DFT results

compound	space group	functional	result	measured
cesium dibromoiodide (CsIBr2)	R-3m	DD-r²SCANH with spin-orbit coupling	calculated energy band gap 3.6 eV	-
H2SeO4	P-4	HSE06 hybrid DFT	calculated direct band gap 6.49 eV	-
MgNiGa	Imma	r2SCAN meta-GGA	density 5.87 g cm⁻³; cohesive energy 3.44 eV per atom; electronic DOS g(EF) 0.30 per eV per atom	-
4Hb-TaSe2	P63/mmc	DFT (PBEsol)	V/N 21 Å^3/atom	volume = 21.75 Å³/atom (diffraction)
GaTeCl	Pnnm	HSE06 hybrid DFT	calculated direct band gap 3.17 eV	-
Li2GeBr4	Pnma	r²SCAN+rVV10	magnetization M 0.0 μB/atom	-
lithium indium diphosphate (LiInP2O7)	P21	HSE06 hybrid DFT	calculated energy band gap 6.2 eV	-
Gd2S3-type yttria	Pnma	r²SCAN, averaged at 300 K	average effective mass of holes 2.61 mₑ	-
AgZnGaTe3	C2221	a fit to the RPA's screening (on r²SCAN's bands)	screening wave vector 1.16 Å⁻¹	-
Au2Se	R-3m	r²SCAN+rVV10	V/N 25 Å^3/atom	-
SnBrF	Pnma	HSE06 hybrid DFT	calculated energy band gap 3.7 eV	-
La8Pt3Au3	R32	r2SCAN meta-GGA	density 9.31 g cm⁻³; signed distance to the hull of all other phases (positive above) 27 meV atom⁻¹; cohesive energy 5.13 eV per atom; electronic DOS g(EF) 1.01 per eV per atom	-